formula & symmetry & system & theory & remark & result & experiment \\
\hline
F6HfLi2 & No. 162 & at 9 GPa & r²SCAN+SOC & - & cell volume per atom 10 Å³ per atom & F6HfLi2 (P-31m) at ambient pressure: volume = 11.06 Å³/atom (293 K, diffraction) \\
CsInMo2O8 & No. 164 & -2.4% uniaxial strain along [11-20] & HSE06 & - & calculated minimum direct band gap 5.717 eV; E_strain 2.298 meV per atom; axial stress under uniaxial loading (tensile positive) -1.385 GPa & - \\
K3TaSeTe3 & R3m & - & PBEsol & - & CBM effective mass 0.94 mₑ & - \\
MnPdPtTe6 & No. 149 & - & PBEsol & - & ΔEf -0.3 eV per atom & - \\
Pd2PtZn6 & No. 12 & - & LDA (VWN) & - & DOS near EF (about ±0.2 eV) 0.254 states/eV per atom & - \\
Ti4N3SO & Cm & +1.6% biaxial strain in the (001) plane & PBEsol & - & DOS near EF (about ±0.2 eV) 0.417 states/eV per atom; E_strain 7.182 meV per atom; average in-plane stress (tensile positive) 6.255 GPa & - \\
Pb2STe & Pmc21 & - & SevenNet-l3i5 (machine-learned potential) & - & cell volume per atom 34 Å³ per atom & - \\
O4ScTa & No. 30 & - & PBEsol & - & relative energy vs. P2/c ordering 15.46 meV per atom & - \\
ordered Sn1.5Ge1.5Pb & No. 160 & - & r2SCAN & - & calculated band gap 0.0 eV & - \\
Au2BaSe4Si & No. 23 & - & MACE-MPA-0 (machine-learned potential) & without LO-TO splitting & highest Γ-point phonon frequency 347 cm-1 & - \\
MgPd6Ta & No. 123 & - & HSE06 & - & ΔEf -0.7 eV per atom & - \\
Br2H2Hf2OTe & No. 6 & - & HSE06+D3 & - & cell volume per atom 19 Å³ per atom & - \\